Calculated properties

Formula, Symmetry, Case, Method, Remark, Result, measured
FeNi3Al4, P4/mmm, +2.4% biaxial strain in the (100) plane, DFT-LDA, -, calculated bandgap 0.00 eV, -
rhombohedral Zr2InN, R-3m, -, rVV10, -, density of states N(E) averaged over approximately E_F ± 0.2 eV 0.449 states/eV per atom; average v_F 3.861 10⁵ m/s, -
triclinic ordered Ta0.25Nb0.75AsP, P1, -, optB88-vdW, doubtful: it includes the strain energy of another functional's geometry, formation energy from the elements -0.58 eV per atom, -
cubic HfCu2In, Fm-3m, -, GGA-PBEsol, -, "density of states N(E) averaged over approximately E_F ± 0.2 eV 0.323 states/eV per atom; average v_F 7.277 10⁵ m/s; Drude ħω_p (rms average over x, y and z) 5.494 eV; directionally averaged resistivity–mean free path product 12.28 10⁻¹⁶ Ω m²", -
monoclinic ordered Y2NBr1.5Cl1.5, Cm, -, r²SCAN, -, density 4.029 g cm⁻³; mean NN distance 2.542 angstrom; cell parameter a 16.83 angstrom; cell parameter along the b axis 3.845 angstrom; unit-cell parameter c 11.02 angstrom; interaxial angle β in the conventional cell 122.5 deg, -
Sn4P5N3, R3, -, optB88-vdW, -, density of states N(E) averaged over approximately E_F ± 0.4 eV 0.250 states/eV per atom, -
LiGeP, P3m1, -, GGA-PBEsol, -, volume 18.6 Å^3/atom, -
rhombohedral CdCN2, R-3m, biaxially strained by -1.5% in the (11-20) plane, r²SCAN, -, unit-cell parameter c 14.37 angstrom; density 4.810 g cm⁻³; mean NN distance 1.508 angstrom; smallest first-neighbour distance of cadmium 2.345 angstrom; distance from cadmium to the furthest atom in its first coordination sphere 2.374 angstrom; (11-20) out-of-plane strain 1.876 %, "unstrained CdCN2 (R-3m): a = 3.532, c = 14.555 Å (diffraction)"
cubic Ru2AlSi, Fm-3m, +1% [110] uniaxial strain, r²SCAN, -, density of states N(E) averaged over approximately E_F ± 0.2 eV 0.392 states/eV per atom; average v_F 6.618 10⁵ m/s; energy difference ΔE with respect to the unstrained lattice 1.324 meV atom⁻¹; uniaxial stress (tension positive) 3.321 GPa, -
orthorhombic Fr2SeS2, Cmc2_1, -, rMS-RPBEl, -, CBM effective mass 0.78 m_e, -
HfW2O8, P-3m1, +0.8% biaxial strain in the (0001) plane, r2SCAN+D3(BJ), -, volume 15.8 Å^3/atom, -
tetragonal CsBe4As3, P4/mmm, -, M08-HX, -, calculated minimum direct energy gap 3.358 eV, -
Ga2AlAs3, P3m1, "+3.6% biaxial strain in the (0001) plane, other dimensions held", GLLB-SC, -, calculated minimum direct energy gap 0.586 eV, -
monoclinic CoAgTe4, P2/m, -, HSE, -, Debye temperature from elastic constants 210.3 K, -
trigonal Pd2Fe7, P-31m, -, r²SCAN, "doubtful: the cells may be in different spin or electronic states, so their differences needn't come from the stated change", volume 13.0 Å^3/atom, -
hexagonal PdCu2Sn2, P-6m2, -, PET-OMat-S (machine-learned potential), -, G_H 28.16 GPa; Young's modulus (Voigt–Reuss–Hill average) 76.98 GPa; C11 142.2 GPa; C12 99.81 GPa; C13 49.06 GPa; C33 188.4 GPa, -